Within PBEsol, the (010) surface of Pd₂Na₄O (C2/c) is found to have an E_surf of 0.3 J/m^2. Within r2SCAN+rVV10, the (310) surface of AgZr₃ (Pm3̄m) is found to have an E_surf of 1.9 J/m^2. Within r2SCAN+D4, AlBSe₃ (Cc) is found to have a compression modulus of 50 GPa. Within r2SCAN+U, corundum-type chromia (temperature: 300, grain: 20) (remark: without scattering by spins) is found to have a largest eigenvalue of κ_lat (r2SCAN+U, phonon BTE, T = 300 K) of 67.12 W m-1 K-1, a directionally averaged isotopically pure lattice thermal conductivity κ_lat at 300 K from the Boltzmann transport equation with r²SCAN+U of 59.13 W m-1 K-1, a κ_L along a at 300 K (BTE, r2SCAN+U) of 53.80 W m-1 K-1, a b-axis κ_L at 300 K from the phonon BTE with r2SCAN+U of 53.80 W m-1 K-1 and a c-axis lattice thermal conductivity at 300 K from the Boltzmann transport equation with r2SCAN+U of 67.12 W m-1 K-1. Experimentally, it has a thermal conductivity of 7.5 W/(m K) (ceramic) and a thermal conductivity of 16 W/(m K) (300 K). orpiment (arsenic trisulfide) (P2₁/c) was studied in r2SCAN+rVV10, where its V/N equals 24 Å3/atom. As measured, it has a volume of 23.38 Å³/atom (diffraction). TiNbO4 (Pnc2) (double counting: following, bands: r2scan, kelvin: 600, wavelength: 633) was studied in r2SCAN+DMFT at 600 K with no U on the anions, where its reflectivity at 633 nm (DMFT) equals 16 %, its DMFT-calculated linear absorption coefficient for 633 nm light equals 6.4 per μm, its photon energy at which an insulator's DMFT absorption coefficient reaches 5 μm⁻¹ equals 0.9 eV and its DMFT solar absorptance of an insulating film 200 nm thick equals 60 %. Within PBEsol, the (0001) surface of Cs6ZnTl6Sn6 (R-3) (remark: perhaps lowered by a distortion) is found to have an E_surf of 0.1 J/m^2. Within r2SCAN+rVV10, TlBi2SbTe2I6 (C2) is found to have a crystal density of 5.89 g/cm³, an E_hull (compound itself excluded from the hull) of 54 meV atom⁻¹ and an E_coh of 2.41 eV atom⁻¹. Within r2SCAN, SnAl₂ZnN₄ (P4̄2m) is found to have a magnetic moment of 0.0 μ_B/atom. zinc-blende Ge₀.₅Si₀.₅ (F4̄3m) (temperature: 300) was studied in Boltzmann equation in the hybrid HSE06, where its κ_l,avg (HSE06, T = 300 K) equals 136.0 W m-1 K-1, its smallest principal value of the HSE06 BTE lattice thermal conductivity tensor at 300 K equals 135.99 W m-1 K-1, its highest-to-lowest directional ratio of lattice thermal conductivity κ_l at 300 K obtained by solving the BTE with HSE06 equals 1.00, its phonon ⟨Γ/ω⟩ at 300 K (HSE06, BTE) equals 0.15 % and its coherence (tunnelling) conductivity normalised to total κ_L at 300 K (HSE06 + BTE) equals 0.23 %. Within r2SCAN, TaTi₃O₈ (P4̄m2) is found to have a compression modulus of 185 GPa. Within r2SCAN+rVV10, HgIn₂Se₄ (mercury indium selenide) (Fd3̄m) is found to have a V/N of 27 Å3/atom. Experiment gives HgIn2Se4 (I-4) a volume of 28.00 Å³/atom (diffraction). MgHfS3 (R3c) was studied in GW (G0W0@r2SCAN), where its calculated bandgap equals 3.0 eV. Within r2SCAN, SnKS₂ (R3̄m) is found to have a formation energy from the elements of -0.8 eV atom⁻¹. Within r2SCAN+DMFT at 600 K with a fixed double counting, Fe₂Mn (Fd3̄m) (double counting: fixed, bands: r2scan, kelvin: 600) is found to have a sensitivity of the electrical resistivity to a factor-of-ten decrease in the assumed scattering rate of 4 %, a DMFT-calculated S²/ρ in the PM phase at 600 K of 0.1 μW/(cm K²) and an electronic thermal conductivity κ_e in the paramagnetic state at 600 K from DMFT of 14.1 W m-1 K-1. Within HSE06, AuAgAs₂Te₂ (P2₁/c) is found to have a calculated E_g^dir of 0.91 eV. Within r2SCAN+U, Cr₅O₁₂ (R3̄) is found to have a compression modulus of 29 GPa. Within r2SCAN, quasi-harmonic to first order, ZrSc₂S₅ (C2/m) is found to have a r2SCAN-calculated average linear thermal expansivity at T = 300 K of 10.5 ppm/°C, a r²SCAN mean coefficient of linear thermal expansion (CLTE) between 300 and 1000 K of 11.2 ppm/°C, an average Grüneisen parameter at 300 K (r2SCAN) of 0.85 and a r2SCAN thermal pressure coefficient at 300 K of 1.40 MPa/K. Within r2SCAN+rVV10, the (011̄3) surface of Nb₂Ti (P3̄m1) is found to have an E_surf of 2.5 J/m^2. Within r2SCAN, InPtNa₄ (P6₃/mmc) is found to have a width of the spectral range with hyperbolic behavior of 0.00 eV, a C* of 13, a lightness in CIE L*a*b* colour space of 87, an a* of 1, a colour coordinate b* of 13 and a minimum plasma energy over polarizations of 4.17 eV. Within r2SCAN, the (113̄) surface of SrLa₄Pb₂GeBi (C2/m) is found to have an E_surf of 0.8 J/m^2. Hf₂CN (I4₁/amd) was studied in r2SCAN, where its magnetic moment equals 0.0 μ_B/atom. K7Pd6(Se2)3(BF4)Se6 (R3m) was studied in r2SCAN, where its calculated bandgap equals 0.8 eV. chalcopyrite-type zinc tin phosphide was studied in r2SCAN, where its calculated bandgap equals 1.2 eV. Experimentally, it has a band gap of 1.66 eV.